DFT results

crystal, space group, case, theory, cell length a [Å], cell length c [Å], theoretical density [g/cc], mean distance to the closest neighbouring atom [Å], experiment
hexagonal AlAsC2Mn4, "P-6m2, No. 187", spin-paired calculation, DFT (r2SCAN), 2.907, 11.71, 6.700, 2.092, -
alpha-AgGaO2, -, -, DFT (r2SCAN), 2.991, 18.63, 7.232, 2.024, "a = 2.991, c = 18.555 Å (3-layer polytype, powder XRD)"